Computed values

[HSE06+D3(BJ)] AgSb2F12 (P-1), sheet, 2 layers: calculated bandgap energy = 0.00 eV
[HSE06 hybrid DFT] Zr4CuAs (#124), (101)-oriented surface, t_film = 6.2 Å: calculated bandgap energy = 0.00 eV
[r2SCAN meta-GGA] CaNi2O5 (#59), (100)-oriented surface, t_film = 3.6 Å: calculated bandgap energy = 0.80 eV
[HSEsol] AgHg2InS4 (#8), (010)-oriented surface, t_film = 8.2 Å: calculated bandgap energy = 2.09 eV
[r2SCAN meta-GGA] YScAu2Ga2, (11-20) film, about 9 Å thick, with Ag for the outermost Au: calculated bandgap energy = 0.00 eV
[HSE06 hybrid DFT] PdAu4In (C2/m), (100) surface, 13.0 Å film: calculated bandgap energy = 0.00 eV
[r2SCAN meta-GGA] Zn3S2Se (#157): calculated bandgap energy = 2.36 eV
[r2SCAN meta-GGA] ZrZn2Sb (#119), (100)-oriented surface, t_film = 7.9 Å: calculated bandgap energy = 0.00 eV
[HSE06 hybrid DFT] MgNi3 (#194), (0001)-oriented surface, t_film = 4.1 Å: calculated bandgap energy = 0.00 eV
[HSE06 hybrid DFT] Cd5Se2STe2 (Imm2): calculated bandgap energy = 1.12 eV
[HSE06 hybrid DFT] PbCd2ZnSe4 (Cm), (010) surface, 8.5 Å film: calculated bandgap energy = 2.16 eV
[r2SCAN+D3(BJ)-ATM] Zr2O (#136), (001)-oriented surface, t_film = 9.8 Å: calculated bandgap energy = 0.00 eV
[DFT (PBEsol)] HfTaVC2 (#160), (11-20)-oriented surface, t_film = 7.8 Å: calculated bandgap energy = 0.00 eV
[HSE06 hybrid DFT] RaAgSF (#129), (100)-oriented surface, t_film = 6.4 Å: calculated bandgap energy = 2.36 eV
[DFT (PBEsol)] Hf2AlN MAX phase, (11-20)-oriented surface, t_film = 7.9 Å: calculated bandgap energy = 0.00 eV
[HSE06 hybrid DFT] silver antimony disulfide (AgSbS2) (#62): calculated bandgap energy = 1.96 eV; vs measured: AgSbS2 (phase not stated): band gap 1.73 eV
[HSE06 hybrid DFT] Ta2BP (#194), (11-20)-oriented surface, t_film = 6.6 Å: calculated bandgap energy = 0.00 eV
[r2SCAN+D3(BJ)] PdV2Te6 (C2/m): calculated bandgap energy = 0.00 eV
[r2SCAN meta-GGA] ZrRuIn, (010) film, about 12 Å thick ({001} on the underlying tetragonal axes), with Ga for the outermost In: calculated bandgap energy = 0.00 eV
[DFT (PBEsol)] Co2Ni2InSb (#187), (11-20)-oriented surface, t_film = 4.2 Å (remark: not the ground state): calculated bandgap energy = 0.00 eV
[HSE06 hybrid DFT] GaB2P2Sb (#156): calculated bandgap energy = 0.91 eV
[PBEsol+DMFT] Rb2VSe5 (#5), (001)-oriented surface, t_film = 14.8 Å (remark: not the ground state): calculated bandgap energy = 0.00 eV
[HSE06 hybrid DFT] CaCu8As4 (#87), (101)-oriented surface, t_film = 7.1 Å: calculated bandgap energy = 0.00 eV
[PBEsol+D3(BJ)] AIS (AgInS2) (#31), (100)-oriented surface, t_film = 10.3 Å: calculated bandgap energy = 0.78 eV; vs measured: bulk AgInS2 (chalcopyrite, I-42d): band gap 1.88 eV (300 K, direct)
[DFT (PBEsol)] stannite copper cadmium germanium sulfide, (100)-oriented surface, t_film = 13.6 Å: calculated bandgap energy = 0.76 eV; vs measured: bulk Cu2CdGeS4 (orthorhombic, Pmn21): band gap 2.05 eV
[vdW-DF2] RuIr3Co (#12), (001)-oriented surface, t_film = 10.1 Å: calculated bandgap energy = 0.00 eV
[HSE06 hybrid DFT] YCo2Ge2 (#139), (100)-oriented surface, t_film = 7.8 Å: calculated bandgap energy = 0.00 eV
[HISS] cesium hexachlorostannate(IV) (Cs2SnCl6) (#164), (10-10)-oriented surface, t_film = 12.5 Å: calculated bandgap energy = 4.91 eV; vs measured: bulk Cs2SnCl6 (Fm-3m): optical gap 4.89 eV (powder, diffuse reflectance)
[HSE12] Ag4Cu (#87), (110)-oriented surface, t_film = 13.4 Å: calculated bandgap energy = 0.00 eV
[DFT (PBEsol)] calcium nitride chloride (Ca2NCl) (#194), (11-20)-oriented surface, t_film = 7.2 Å: calculated bandgap energy = 1.39 eV
[HSEsol] Hf2RePt (#65): calculated bandgap energy = 0.00 eV
[HSE06 hybrid DFT] Bi5Sb7 (#8), (010)-oriented surface, t_film = 13.2 Å (remark: doubtful: the cells may differ in a second way, such as a distortion that only some of them made, so their differences needn't come from the stated change): calculated bandgap energy = 0.19 eV